Simulation summary

r²SCAN+D4 predicts that PtCOI₂ (space group P-1) has a formation energy from the elements of -0.42 eV/atom. GGA-PBE gives Fe5Si3 (space group P63/mcm) a formation energy from the elements of -0.38 eV/atom. In the lab, it shows a formation enthalpy of -245 kJ/mol (298 K). r²SCAN predicts that ReRu₂B₃ (space group I4₁md) has a volume per atom of 10.3 Å3/atom. r²SCAN+rVV10 predicts that LiZrHTeO6 (space group P1) has a volume per atom of 10.7 Å3/atom. GGA-PBE predicts that Y2Cu3Be4 (space group R-3m) has a total magnetic moment per atom of 0.00 μB per atom. HSE06 predicts that TlPbLaSe₆ (space group I4cm) has a calculated bandgap energy of 0.76 eV. r²SCAN predicts that NaSrFeF₆ (space group P2₁2₁2₁) (remark: the magnetic order is undecided) has a largest atomic magnetic moment of 4.02 μB, a volume magnetization μ0M of 0.45 T and an energy change from FM to the most stable non-FM ordering of 0.0 meV per magnetic atom. GGA-PBE predicts that CePrAl₂O₆ (space group R32) has a density ρ of 6.50 g/cm^3 and an energy relative to competing phases of 1 meV per atom. GGA-PBEsol predicts that Eu₂Ge₂O₇ (space group C2/m) has an energy to promote an f electron to empty band states (Hubbard-I limit) of 8.5 eV. HSE06 gives ZnIn2S4 (space group Pc) a calculated bandgap energy of 2.68 eV. When ZnIn2S4 (layered) is measured, the band gap is 2.96 eV (77 K, E perpendicular to c, reflectivity). r²SCAN+rVV10 gives Bi₂SnTe₄ (space group R-3m) a volume per atom of 34.1 Å3/atom. HSE06+D3 predicts that BiCuOS (space group P4/nmm) has a total magnetic moment per atom of 0.00 μB per atom. r²SCAN gives Re₅Co₃H (space group P3m1) a G-modulus of 139 GPa and an elastic modulus of 362 GPa. r²SCAN predicts that Mn₄P₂Se (space group Pmmn) has a total magnetic moment per atom of 0.00 μB per atom. r²SCAN predicts that LaZn₂Ga₂ (space group P4/nmm) has a total magnetic moment per atom of 0.00 μB per atom. r²SCAN+U gives MnO (space group Pm) a formation energy from the elements of -1.89 eV/atom. In experiments on MnO (Fm-3m), the formation enthalpy is -385.2 kJ/mol (powder, tabulated thermochemical value). r²SCAN predicts that AgIO3 (space group P213) has a volume per atom of 16.3 Å3/atom. As measured, AgIO3 (Pca21) has a volume of 15.94 Å³/atom (diffraction). r²SCAN predicts that TaNb2Au2 (space group I4/mmm) (no spin) has a formation energy from the elements of -0.18 eV/atom. r²SCAN predicts that RbLiO (space group Pnma) has a volume per atom of 16.9 Å3/atom. Measurements on RbLiO (Pnma) find a volume of 17.11 Å³/atom (diffraction). r²SCAN predicts that LaFeH₇ (space group R3m) has a volume per atom of 7.7 Å3/atom. r²SCAN+rVV10 predicts that Ni₂ZrTe₃ (space group P2₁/m) (remark: the magnetic order is undecided) has a total magnetic moment per atom of 0.13 μB per atom. HSE06 predicts that BeSiN₂ (space group Pca2₁) has a calculated bandgap energy of 5.76 eV. r²SCAN+rVV10 predicts that KNbV₂O₈ (space group Pnma) has a formation energy from the elements of -2.66 eV/atom. r²SCAN predicts that UReB₄ (space group Cmmm) has a density ρ of 12.55 g/cm^3, an energy relative to competing phases of -14 meV per atom and a N(EF) of 0.33 per eV per atom. GGA-PBE predicts that BeF₂ (space group I-4) has a volume per atom of 19.9 Å3/atom. Experiment gives BeF2 (P6222) a volume of 12.43 Å³/atom (diffraction). r²SCAN predicts that SrEuRh₄As₄ (space group P4/mmm) has a largest atomic magnetic moment of 6.85 μB, a volume magnetization μ0M of 0.00 T, a magnitude of the spin polarisation of the Fermi-level density of states of 0.0 % and an energy change from FM to the most stable non-FM ordering of -2 meV per magnetic atom. r²SCAN gives Y3Ni2CuGa3 (space group P-62m) a formation energy from the elements of -0.59 eV/atom. HSE06 predicts that ZrNI (space group P-3m1) has a calculated bandgap energy of 1.51 eV. r²SCAN+U predicts that Mg₅Ni₂O₈ (space group P-1) has a formation energy from the elements of -2.34 eV/atom. r²SCAN predicts that ZrTaN₃ (space group P6₃mc) has a density ρ of 8.24 g/cm^3, a cohesive energy Ec of 6.99 eV/atom and a N(EF) of 0.117 per eV per atom. r²SCAN gives YThB₄ (space group Immm) a density ρ of 7.76 g/cm^3, an energy relative to competing phases of 82 meV per atom, a cohesive energy Ec of 6.32 eV/atom and a N(EF) of 0.38 per eV per atom. r²SCAN predicts that Li₄CuSeO₆ (space group C2/m) has a formation energy from the elements of -1.56 eV/atom.